DFT results

| Formula | Symmetry | System | Method | Remark | Electron affinity χ [eV] | measured |
|---|---|---|---|---|---|---|
| 1T-PtSe2 | P-3m1 | free-standing 2D crystal, 1L | r2SCAN meta-GGA | - | 4.40 | - |
| hafnium oxide HfO2 | P4_2/nmc | (100) facet, 7.1 Å slab | r2SCAN meta-GGA | - | 1.81 | HfO2 (phase not stated): electron affinity 2.7 eV |
| zinc titanium oxide Zn2Ti3O8 | R-3m | (0001) facet, 14.1 Å slab | DFT-LDA | - | 4.77 | - |
| BiSbSe3 | R3m | free-standing 2D crystal, 1L | PBEsol+D3(BJ) | doubtful | 4.93 | - |
| (110) ordered SrSe0.5S0.5 surface | P4/mmm | 12.4 Å slab | DFT (PBE) | - | 2.15 | - |
| ZnSiSe3 | R3c | (11-20) surface, 9.7 Å film | DFT (PBE) | doubtful: the cells may differ in a second way, such as a distortion that only some of them made, so their differences needn't come from the stated change | 3.97 | - |
| Na4SSe | P4/mmm | (101) surface, 11.5 Å film | HSE06@PBE | - | 1.57 | - |
| gallium telluride GaTe | - | neutral Te vacancy (V_Te) in a sheet, in-plane strain ε_xx = ε_yy = +2.4%, 36 atoms per cell | HSE06 hybrid DFT | doubtful | 4.49 | - |
| InAlSb2 | P3m1 | (11-20) surface, 4.5 Å film | SCAN | - | 3.75 | - |
| Sc2O3 | R3m | (11-20) surface, 10.2 Å film | DFT (PBEsol) | - | 1.50 | - |
| TiPBr | - | free-standing 2D crystal | DFT-LDA | doubtful | 4.23 | - |
| Mg2ZnO3 | P-3m1 | (10-10) surface, 5.2 Å film | DFT (PBEsol) | - | 4.26 | - |
| indium iodide InI | Cmcm | (010) facet, 12.4 Å slab | DFT-LDA | - | 3.46 | - |
| GeSb2SeTe3 | R3m | sheet, 1 layer | r2SCAN+rVV10 | doubtful | 4.79 | - |
| cesium scandium fluoride CsScF4 | I-4m2 | (100) facet, 12.2 Å slab | DFT (PBE) | - | 2.25 | - |
| Sn2S3Se | C2/m | sheet, 2 layers | PBE+D3(BJ) | - | 5.13 | - |
| diamond cubic Si | Fd-3m | (111) surface, 15.7 Å film, hydrogen-capped | HSE06 hybrid DFT | - | 3.57 | - |
| (110) rock salt SrSe surface | - | 11.0 Å slab | DFT (PBEsol) | - | 2.39 | SrSe (Fm-3m): electron affinity 1.77 eV (temperature dependence of conductivity and thermionic emission) |
| (001) ordered Sc0.5In0.5N surface | I4_1/amd | 9.1 Å slab | DFT (PBEsol) | - | 3.66 | - |
| InGa2P3 | I-4m2 | (100) surface, 3.9 Å film | DFT (PBEsol) | - | 3.76 | - |
| (11-20) ordered Ga0.25Al0.75N surface | P3m1 | 6.3 Å slab | DFT (PBEsol) | - | 3.39 | - |
| CsI3 | Pnma | (001) surface, 15.7 Å film | DFT (PBE) | - | 4.14 | - |
| (11-20) Al3NP2 surface | P3m1 | 3.6 Å slab | PBE+D3(BJ) | - | 4.10 | - |
| Sn2GeSSe5 | - | free-standing 2D crystal | DFT (PBEsol) | doubtful | 5.49 | - |